With HSE06, we obtain for LiAuCl2 (space group R-3m) a calculated minimum direct energy gap of 4.59 eV.

Calculations on Sr2Au(PO4)2 (space group C2/m) with r2SCAN yield a total magnetic moment per atom of 0.00 μB per atom.

Calculations on BaCs2I4 (space group Fd-3m, cubic) with PBE yield a total magnetic moment per atom of 0.00 μB per atom.

Calculations on rhombohedral lanthanum nickel manganite (transition: Curie) with r2SCAN+U fit to orders, Monte Carlo yield a Curie point from a fit to magnetic orderings of 259 K. Measurements on La2NiMnO6 (B-site ordered perovskite) find a Curie temperature of 280 K.

With r2SCAN, we obtain for Na2MgIn2S5 (space group R3m) a total magnetic moment per atom of 0.00 μB per atom.

Calculations on BiLiO2 (space group Cc, monoclinic) with r2SCAN+rVV10 yield a V/N of 14.3 Å^3/atom. Experiment gives BiLiO2 (Ibam) a volume of 14.51 Å³/atom (diffraction).

With r2SCAN, we obtain for CsKCrO4 (space group P3m1) a first-step weight loss due to O2 release of 2.4 %.

With r2SCAN, we obtain for Be4MgB3 (space group P4/mmm, tetragonal) a V/N of 8.6 Å^3/atom.

Calculations on Ti2MnI6 (space group P-3m1, trigonal) with r2SCAN+U+rVV10 yield a V/N of 34.3 Å^3/atom.

With r2SCAN, we obtain for RbNaCdSe2 (space group P3m1) a formation enthalpy of -1.12 eV atom⁻¹.

With rev-vdW-DF2, we obtain for LiGeCl3 (space group P6_3, hexagonal) a density of 2.66 g/cm^3 and an energy relative to competing phases of 22 meV/atom.

With r2SCAN+D4, we obtain for β-mercuric iodate a V/N of 15.7 Å^3/atom. As measured, Hg(IO3)2 (P21) has a volume of 15.78 Å³/atom (diffraction).